Calculated properties

- monoclinic CaCO3·5H2O in Cc: r2SCAN+rVV10 bulk modulus 24 GPa
- tetragonal iridium vanadium oxide IrVO4 in I4_1md, double counting: following, bands: r2scan, kelvin: 600: r2SCAN+DMFT at 600 K magnetic ions' share of the states at the poorer edge of the gap by DMFT, taken as 0 if there is no gap or a wide band sets it 0.00 %
- trigonal scandium indium oxide ScIn5O4 in P-3m1: r2SCAN volume 17.8 Å³/atom
- NaInS2 in P-4m2, (113) surface: r2SCAN surface energy 0.50 J/m2
- Hf20Zr6CoC27 in Fm-3m: r2SCAN shear modulus 182 GPa, Young's modulus 437 GPa
- K3SrRhNb3O12 in Amm2, double counting: following, bands: r2scan, kelvin: 600: r2SCAN+DMFT at 600 K magnetic ions' share of the states at the poorer edge of the gap by DMFT, taken as 0 if there is no gap or a wide band sets it 0.00 %
- tetragonal ordered Cs0.5K0.5Cu2F6 in I-4m2: r2SCAN formation energy -2.11 eV/atom
- rhombohedral iron indium oxide FeInO3 in R3m: HSE06 magnetic moment 0.00 μB/atom
- monoclinic RbInGeCl6 in P2_1: the learned potential PET-MAD, at its own relaxed structure and not DFT's volume in a learned potential, at its own relaxed structure 38.12 Å³ per atom, formation energy in a learned potential, at its own relaxed structures -1.362 eV per atom, energy above rivals in a learned potential, at its own relaxed structures 101 meV per atom
- tetragonal manganese tin vanadium oxide MnSnVO6 in P4_2nm: r2SCAN+U+rVV10 theoretical band gap 0.95 eV
- monoclinic barium nickel carbide BaNiC in P2_1/m: r2SCAN theoretical band gap 0.00 eV
- triclinic calcium palladium carbide CaPd5C3 in P1: r2SCAN volume 14.1 Å³/atom
- trigonal indium iridium oxide InIrO in P-3: r2SCAN volume 14.9 Å³/atom
- orthorhombic FeSbO4 in Pnc2: r2SCAN+U formation energy -1.68 eV/atom
- tetragonal vanadium nitride V4N5 in I4/m: r2SCAN formation energy -1.12 eV/atom
- rhombohedral Rb4Ba6Ni5Ir5O30 in R-3m: r2SCAN volume 13.8 Å³/atom
- monoclinic CsSbO2 in C2/c: r2SCAN volume 24.1 Å³/atom
- triclinic Nb2SeO6 in P-1: r2SCAN+rVV10 largest atomic moment 0.34 μB, magnetisation 0.00 T, lead of parallel spins over the best other order -32 meV per magnetic atom
- cubic Mn4Co8Ge3P in Pm-3m: r2SCAN largest atomic moment 3.34 μB, magnetisation 1.35 T, size of the spin polarisation at Fermi level 99 %, lead of parallel spins over the best other order 107 meV per magnetic atom
- Gd3Ga5O12 in Ia-3d: r2SCAN volume 11.8 Å³/atom [experimental value: volume 11.87 Å³/atom (diffraction)]
- tetragonal vanadium manganese carbide V4Mn3C2 in I4/mmm: r2SCAN magnetic moment 0.45 μB/atom
- hexagonal nickel vanadium antimonide Ni2VSb in P6_3/mmc: r2SCAN formation energy -0.12 eV/atom
- Co2Al in Pnma, no spin: r2SCAN formation energy -0.07 eV/atom
- BiCu4O3 in P-1, no spin: r2SCAN+rVV10 density 8.07 g/cm³, cohesive energy 4.10 eV/atom, states at Fermi level 0.056 per eV per atom
- cubic intermetallic Co2FeAl in Fm-3m: r2SCAN magnetic moment 1.25 μB/atom [experimental value: saturation moment per atom 1.24 μB (bulk)]
- rhombohedral FeF3: r2SCAN+U gain of a spin spiral over the lowest collinear order 0.0 meV per magnetic atom, share of a twist's cost that competing couplings take away 10 %, angle from collinear of the spiral's nearest spins that turn 0.00 °, twist of the spin spiral 0 ° per nm
- defect chalcopyrite CdGa2Se4: r2SCAN+rVV10 formation energy -0.73 eV/atom
- perovskite CaCoH3, double counting: fixed, kelvin: 600: PBEsol+DMFT at 600 K with a fixed double counting, paramagnetic paramagnet's gap by DMFT 0.0 eV, mass enhancement by DMFT 2.70, electronic heat capacity coefficient γ by DMFT, per formula unit 9.9 mJ/(mol K²), paramagnet's largest lasting local moment along one axis by DMFT 0.70 μB, largest instantaneous local moment along one axis by DMFT 1.40 μB
- Nb2V5Cu3 in Pmma: r2SCAN largest atomic moment 1.50 μB, magnetisation 0.00 T, size of the spin polarisation at Fermi level 0.00 %
- tetragonal ZrOTe in P4/nmm: diffusion Monte Carlo on cohesion (with LDA's fixed nodes, against r2SCAN+rVV10) correction by diffusion Monte Carlo to the cohesive energy -0.04 eV per atom
- orthorhombic Hf3GeSi in Cmmm: r2SCAN formation energy -0.80 eV/atom
- triclinic zinc indium gallium nitride Zn3InGaN4 in P1: r2SCAN volume 13.1 Å³/atom